| compound | symmetry | case | functional | average volume per atom [Å3/atom] | experimental value |
|---|---|---|---|---|---|
| NbP | P6_3/mmc | starting from the NiAs-type structure | PET-MAD-S 1.6 (machine-learned potential) | 15.9 | - |
| Pb2SnS4 | Ama2 | - | PBE | 27.6 | - |
| SnSi3C2Ge2 | Cm | -1% biaxial strain in the (010) plane | GFN1-xTB (tight binding) | 15.8 | - |
| K4NiAu6Ge2 | R-3m | - | PBE | 26.4 | - |
| CoOPtSe | R3m | - | PW91 | 14.3 | - |
| fcc Cu | - | - | RPBE | 12.4 | volume = 11.81 Å³/atom (diffraction) |
| wurtzite AsB | - | under biaxial strain of -2.4% in the (0001) plane | MACE-MPA-0 (machine-learned potential) | 13.6 | unstrained AsB (F-43m): volume = 13.63 Å³/atom (diffraction) |
| Ge | P43212 | - | Tersoff (force field) | 21.8 | volume = 20.45 Å³/atom (diffraction) |